compound; symmetry; system; expt.; theory; volume [Å³ per atom]
SrBeAsH; P3m1; -; -; PET-OMAD-S (machine-learned potential); 15.8
CoNiCuAl2; P3m1; -; -; OFR2; 12.9
NiPd3Zn4As4; P-43m; -; -; MACE-MPA-0 (machine-learned potential); 17.2
Cs2Pd2CoS4; Fmmm; -; -; PBEsol; 25.2
MgZn2SeTe2; P3m1; -; -; r2SCAN; 28.0
Y4AsBiSb2; Cmmm; -3.6% biaxial strain in the (001) plane; -; OFR2; 26.7
zinc difluoride; R-3m; -; ZnF2 (P42/mnm): volume = 11.55 Å³/atom (diffraction); PET-OMat-S+D3(BJ) (machine-learned potential); 12.3
InSnI2Br; Cm; -; -; PET-MAD-S 1.6 (machine-learned potential); 41.0
Ga2AlAs3; P31m; -; -; r2SCAN; 22.8
Y2CrN; R-3m; +1.5% equibiaxial strain in (0001); -; PBEsol; 19.1
AlB2-type zirconium boride; P6/mmm; -; volume = 10.18 Å³/atom (diffraction); PBEsol; 10.1
Ge5S2Se3; I4/mmm; -; -; MACE-MPA-0 (machine-learned potential); 21.8